## tetragonal AuI (#138)
HSE06 hybrid DFT results
calculated minimum direct energy gap: 3.64 eV

## gamma-Ge3N4 (Fd-3m)
HSE06 hybrid DFT results
calculated minimum direct energy gap: 3.52 eV

## Ruddlesden–Popper Sr3Ti2O7 (I4/mmm)
r2SCAN0 results
calculated minimum direct energy gap: 4.85 eV

## AgIO3 (Pca21), on the r2SCAN+rVV10 structure
an optimally tuned hybrid with spin-orbit coupling results
calculated minimum direct energy gap: 5.24 eV
lab value: band gap = 3.4 eV (approximate value)

## Cu3CdTi4O12 (Im-3)
HSE06 hybrid DFT results
calculated minimum direct energy gap: 3.39 eV

## Ca3WO6 (P21/c)
r2SCAN0 results
calculated minimum direct energy gap: 6.07 eV

## orthorhombic Sr2SnS3F2 (#62), geometry: r2SCAN
LC-ωPBE results
calculated minimum direct energy gap: 8.30 eV

## mixed-valence perovskite CsAuI3, based on the r²SCAN-rVV10 crystal structure
QSGW results
calculated minimum direct energy gap: 1.26 eV
lab value: band gap = 1.06 eV (powder, optical absorption edge)